{"formula": "CdPtIn", "sg": "F-43m, cubic", "xc": "HISS", "computed band gap [eV]": 0.00}
{"formula": "Cu2AlBSe4", "sg": "I-4, tetragonal", "case": "+3% uniaxial strain along [001]", "xc": "vdW-DF3-opt1", "energy difference ΔE with respect to the unstrained lattice [meV per atom]": 3.505, "axial stress under uniaxial loading (tensile positive) [GPa]": 2.144}
{"formula": "TaV3Mo4", "sg": "Pmmm, orthorhombic", "xc": "MS0", "computed band gap [eV]": 0.00}
{"formula": "MgCN2", "sg": "R-3m, rhombohedral", "xc": "DFT-HSE06", "lattice constant a [Å]": 3.270, "lattice constant c [Å]": 14.10, "mass density [g cm⁻³]": 2.454, "⟨dNN⟩ [Å]": 1.466, "average bond length from Mg to its 6 closest atoms [Å]": 2.200, "lab value": "a = 3.273, c = 14.128 Å (powder X-ray diffraction)"}
{"formula": "Y2LuAlO6", "sg": "R-3, rhombohedral", "case": "+2% biaxial strain in the (10-10) plane", "xc": "DFT-PBEsol", "energy difference ΔE with respect to the unstrained lattice [meV per atom]": 8.055, "average in-plane stress (σxx + σyy)/2 (tensile > 0) [GPa]": 5.282}
{"formula": "Ag2GaAlO4", "sg": "Pmma, orthorhombic", "xc": "DFT-PBEsol", "remark": "without LO-TO splitting", "ω_max(Γ) [cm⁻¹]": 711}
{"formula": "Sc2S2Se", "sg": "Immm, orthorhombic", "case": "+2% uniaxial strain along [001]", "xc": "DFT (LDA)", "energy difference ΔE with respect to the unstrained lattice [meV per atom]": 1.671, "axial stress under uniaxial loading (tensile positive) [GPa]": 1.339}
{"formula": "GaAlN2", "sg": "I-42d", "xc": "DFT-r2SCAN", "ΔE relative to P-4m2 [meV per atom]": -2.51}